Computed values

Task: estimate the DFT (r2SCAN) result for SrYSi<sub>2</sub> (Amm2).
Answer: volume 25 Å^3/atom

Task: estimate the DFT (r2SCAN) result for PrPdCd<sub>4</sub> (Cmcm).
Answer: volume 23 Å^3/atom

Task: estimate the r2SCAN+rVV10 result for NaPbBi<sub>2</sub> (P4/mmm).
Answer: volume 29 Å^3/atom

In experiments on BaIF (P4/nmm), the volume is 28.74 Å³/atom (diffraction).
Q: What does DFT (r2SCAN) give for matlockite-type BaIF (P4/nmm)?
A: The volume is 29 Å^3/atom.